First-principles data

compound & symmetry & system & method & remark & result & experiment \\
\hline
W3MoSe8 & Imm2 & +1% biaxial strain in the (010) plane & PBE+D3(BJ) & - & volume per atom 20.2 A^3/atom & - \\
HfSiW2O10 & Pmm2 & on the lattice of HfGeW2O10 & PBE & doubtful & DOS near E$_F$ (about ±0.4 eV) 0.082 states/eV per atom & - \\
Al$_7$P$_4$As$_3$ & Cm & - & PBE & doubtful & electron effective mass m* 0.32 m₀ & - \\
TaAs & P-6m2 & -1.5% biaxial strain in the (0001) plane & rSCAN & - & volume per atom 17.0 A^3/atom & - \\
Ca2RuSnO6 & P4/mmm & - & PBE & - & ρ$_{calc}$ 5.165 g/cm3; mean nearest-neighbour distance 2.141 angstrom; a-axis lattice constant 3.966 angstrom; length of lattice vector c 8.091 angstrom; ⟨d⟩ from the Ca site to its 12 NNs 2.824 angstrom & - \\
Mg$_3$S$_2$Se & Cm & - & r2SCAN & - & E$_{form}$ -1.59 eV per atom & - \\
kesterite SnZnCu$_2$Se$_4$ & I$\bar{4}$ & -4.5% uniaxial strain along [001], other dimensions held & PBE & - & strain energy 12.35 meV/atom; σ$_{uniaxial}$ (tensile > 0) -3.645 GPa & - \\
ScLaSb$_2$O$_6$ & R3m & - & r2SCAN+rVV10 & - & electron effective mass m* 0.73 m₀ & - \\
hexagonal-diamond Ge & P63/mmc & +3.6% biaxial strain in the (0001) plane, other dimensions held & GFN1-xTB (tight binding) & - & calculated electronic band gap 0.00 eV & - \\
Si$_6$C$_4$SnGe & P1 & +1% biaxial strain in the (001) plane & r2SCAN & doubtful & strain energy 2.202 meV/atom & - \\
GeSi$_3$O$_8$ & P321 & P321 order with 12% unlike pairs & r2SCAN & - & ΔE vs. P3 order -4.421 meV/atom & - \\
PbSi4C5 & R3m & - & HSE06 & - & calculated electronic band gap 1.19 eV & - \\
Sb8Se3Te & P3m1 & - & LDA & - & volume per atom 28.0 A^3/atom & - \\
MgAl2S2Se2 & R-3m & -0.8% biaxial strain in the (0001) plane & SCAN & - & electron effective mass m* 0.43 m₀ & - \\
NbW4Ge3Si7 & Cm & - & PBE & - & calculated electronic band gap 0.00 eV & - \\
sinoite (Si$_2$N$_2$O) & - & +3% biaxial strain in the (010) plane, other dimensions held & PBE+D3(BJ) & - & calculated electronic band gap 5.36 eV & - \\
ThNi2Si2 & I4/mmm & - & PBEsol & - & elastic stiffness coefficient c$_{33}$ 248.1 GPa; elastic stiffness coefficient c$_{44}$ 85.40 GPa; Poisson's ratio from the Hill-averaged bulk and shear moduli 0.290; longitudinal wave velocity of the polycrystalline aggregate 5.589 km s⁻¹; S-wave velocity of the polycrystalline material 3.038 km s⁻¹; Debye temperature from elastic constants 404.9 K & - \\
HgCd$_3$S$_2$Se$_2$ & Pmm2 & - & PBEsol & - & E$_{form}$ -0.50 eV per atom & - \\
Re$_2$KS$_6$ & Fd$\bar{3}$m & - & PBE & - & DOS near E$_F$ (about ±0.4 eV) 0.900 states/eV per atom & - \\
HfPtS4 & P2/m & - & MACE-MPA-0+D3(BJ) (machine-learned potential) & - & volume per atom 19.9 A^3/atom & - \\
Co$_3$Cu & P4/mmm & - & SCAN & - & magnetization M 1.31 μ_B/atom & - \\
SrTiO3 & P4mm & +1.6% biaxial strain in the (001) plane & r2SCAN & without LO-TO splitting & top zone-centre optical mode 536 cm^-1 & unstrained SrTiO3 (cubic perovskite, Pm-3m): highest zone-centre phonon = 546 cm⁻¹ (earlier experimental reports) \\
ZnMgO$_2$ & I4$_1$/amd & +1% uniaxial strain along [100] & HSE06@PBE & - & calculated electronic band gap 3.79 eV & Mg0.5Zn0.5O (alloy): band gap = 4.5 eV (film) \\
AlNbO4 & Cmmm & +3% uniaxial strain along [001], other dimensions held & r2SCAN & - & strain energy 13.83 meV/atom; σ$_{uniaxial}$ (tensile > 0) 14.25 GPa & - \\
MnReYbSb$_2$ & P3m1 & at 1 GPa & MS2 & 4f moments left out & magnetization M 0.60 μ_B/atom & - \\
Sn2GeSi & P21/m & - & r2SCAN & doubtful: the gap is so narrow that the bands may be inverted & orientationally averaged effective hole mass (harmonic average) 0.049 m₀ & - \\
Hf1 Nb1 O8 Ti2 & Cmm2 & - & PBEsol & - & ρ$_{calc}$ 6.107 g/cm3; mean nearest-neighbour distance 1.978 angstrom; a-axis lattice constant 6.619 angstrom; b-axis lattice constant 6.691 angstrom; length of lattice vector c 6.079 angstrom; ⟨d⟩ from the Nb site to its 6 NNs 2.001 angstrom & - \\
InBSb$_2$ & P$\bar{4}$m2 & -1% biaxial strain in the (001) plane & PBE & - & a-axis lattice constant 4.069 angstrom; length of lattice vector c 6.317 angstrom; ρ$_{calc}$ 5.861 g/cm3; mean nearest-neighbour distance 2.487 angstrom; shortest Sb–neighbor distance in the first coordination shell 2.384 angstrom; d$_{max}$ from Sb to its first coordination shell 2.384 angstrom & - \\
Al7PAs6 & R3 & - & PET-MAD-S 1.6 (machine-learned potential) & without LO-TO splitting & top zone-centre optical mode 404 cm^-1 & - \\
CrCu$_4$F$_7$ & R3m & - & PBE+U & - & magnetization M 0.00 μ_B/atom & - \\
Zr$_2$HfPb$_3$S$_9$ & P3m1 & - & r2SCAN & - & ρ$_{calc}$ 5.431 g/cm3; mean nearest-neighbour distance 2.531 angstrom; a-axis lattice constant 7.069 angstrom; length of lattice vector c 8.980 angstrom; first-shell ⟨d⟩ at the S site 2.601 angstrom & - \\
GaCu$_2$InO$_4$ & P$\bar{3}$m1 & - & PBEsol & doubtful & average high-frequency dielectric constant 5.724; long-wavelength refractive index n$_∞$ averaged over polarisation directions 2.393 & - \\